Calculated properties

Crystal	Theory	Mean atomic volume [Å³/atom]	measured
t-hafnia	r²SCAN+SOC	11.1	HfO2 (P21/c): volume 11.53 Å³/atom (diffraction)